Calculated properties

Crystal	Symmetry	System	expt.	Theory	Volume per atom [A^3/atom]
Nb3VN4	Pm-3m	-	-	DFT (PBE)	10.4
W3Hf5Si6Ge2	Pmm2	+2.4% uniaxial strain along [010]	-	LAK	17.2
SrCaAl2O6	P4/mmm	-	-	DFT (PBE)	10.9
ZnSnN2	R3m	-	-	MACE-MPA-0 (machine-learned potential)	14.1
PdCd3	Pm-3m	-1.5% uniaxial strain along [001]	-	PW91	19.3
ScAl	Fd-3m	-	-	rSCAN	19.3
Mn2SSe	R-3m	+1.5% biaxial strain in the (0001) plane	-	SevenNet-0 (machine-learned potential)	19.0
ZrNb3O8	C222	-	-	DFT (PBEsol)	12.2
Cd3Ag5	Pm	-	-	DFT (PBE)	19.1
manganese disulfide	Pnma	+1.6% biaxial strain in the (001) plane	unstrained MnS2 (Pa-3): volume = 18.76 Å³/atom (diffraction)	DFT (PBEsol)	15.9
MgSn3O4	Cm	at 5 GPa	-	MACE-MPA-0 (machine-learned potential)	16.0
W4Se7Te	Cm	-	-	PBE+D3(BJ)	20.4
K2SnGeCl6	Pm	-0.75% biaxial strain in the (100) plane	-	LAK	29.5
TlAsGe2N4	I-4	at 2 GPa	-	DFT-LDA	13.4
Zr2GeSiO8	I-4	-2% uniaxial strain along [100]	-	PET-OMAD-S (machine-learned potential)	10.0
TcN	Pm-3m	-	-	LAK	11.2
TaNb3C4	P-6m2	+0.8% biaxial strain in the (0001) plane	-	CHGNet 0.3.0 (machine-learned potential)	13.6
CeOs4P12	Im-3	-	-	DFT-LDA	15.1
PbSn9	C2	at 1 GPa	-	PET-OMat-S (machine-learned potential)	28.3
Co3NiSi4	R3	-	-	DFT (PBE)	11.0
tricobalt tetraoxide	Fd-3m	-	volume = 9.37 Å³/atom (diffraction)	DFT (PBE)	9.5
W	Im-3m	-	volume = 15.85 Å³/atom (298 K, diffraction)	CHGNet 0.3.0 (machine-learned potential)	16.2
rhombohedral potassium niobium oxide	-	+0.8% biaxial strain in the (0001) plane	unstrained KNbO3 (P4mm): volume = 12.98 Å³/atom (diffraction)	DFT (PBE)	13.6
spinel Sc2MnSe4	-	-1.5% uniaxial strain along [001]	-	DFT (PBEsol)	23.5